MnP-type NiSi (+2.25% shear strain between [100] and [010]) was studied in DFT (PBE), where its electronic DOS in a window of about ±0.2 eV centered on the Fermi energy equals 0.287 states/eV per atom, its strain-induced change in total energy equals 2.429 meV/atom and its shear stress τ equals 2.825 GPa. Experiment gives Mg2TiO4 (P4122) a = 5.974, c = 8.414 Å (tetragonal qandilite, low-temperature form synthesized at 773 K) and a density of 3.52 g/cm³ (tetragonal). Mg2TiO4 [P4122] was studied in DFT (LDA), where its cell parameter a equals 5.920 angstrom, its lattice constant c equals 8.303 angstrom, its ρ<sub>calc</sub> equals 3.663 g/cm^3, its mean nearest-neighbour distance equals 1.934 angstrom, its distance from oxygen to the closest atom in its first coordination shell equals 1.882 angstrom and its d<sub>max</sub> from O to its first coordination shell equals 2.082 angstrom. Within DFT (PBEsol), Ge2STe [Cm] (+2% biaxial strain in the (001) plane) (remark: doubtful: the gap is so narrow that the bands may be inverted) is found to have a hole effective mass (harmonic mean over directions) of 0.193 mₑ. PdAl2 [Fm-3m] was studied in DFT (PBE), where its ρ<sub>calc</sub> equals 5.074 g/cm^3, its mean nearest-neighbour distance equals 2.574 angstrom, its cell parameter a equals 5.943 angstrom and its Pd-site bond length averaged over the 8 nearest neighbours equals 2.574 angstrom. In the lab, unstrained MoGe2 (Pnma) shows a volume of 15.65 Å³/atom (diffraction). Within DFT (PBEsol), orthorhombic MoGe<sub>2</sub> (+1.2% uniaxial strain along [100]) is found to have an atomic volume of 15.6 Å^3/atom. Within DFT (r2SCAN), KYS2 [R-3m] is found to have a computed direct band gap of 3.466 eV. monoclinic CuTa [C2/m, monoclinic] (-1% biaxial strain in the (010) plane) was studied in MACE-MPA-0 (machine-learned potential), where its atomic volume equals 15.2 Å^3/atom. Within DFT (PBEsol), hexagonal NbN [P6<sub>3</sub>mc, hexagonal] (remark: doubtful: it includes the strain energy of another functional's geometry) is found to have an energy difference ΔE vs. the rock salt (B1) structure of 283.5 meV/atom. MgZnO2 [Cm] (+3% biaxial strain in the (001) plane, other dimensions held) was studied in PBE+D3(BJ), where its electron effective mass m* equals 0.24 mₑ. monoclinic NiCo<sub>3</sub>Si<sub>4</sub> [P2<sub>1</sub>, monoclinic] (+3% biaxial strain in the (100) plane) was studied in DFT (r2SCAN), where its computed energy band gap equals 0.00 eV. Within RPBE, a 2D sheet of FeMnBr<sub>4</sub> (+1% uniaxial strain in its plane, at right angles to a shortest lattice vector) is found to have an electron work function of 4.85 eV. Within DFT (LDA), monoclinic Sc<sub>2</sub>AlN<sub>3</sub> [C2/m, monoclinic] (C2/m order with 44% unlike pairs) is found to have an energy relative to the C2/m ordering with 50% unlike pairs of -27.28 meV/atom.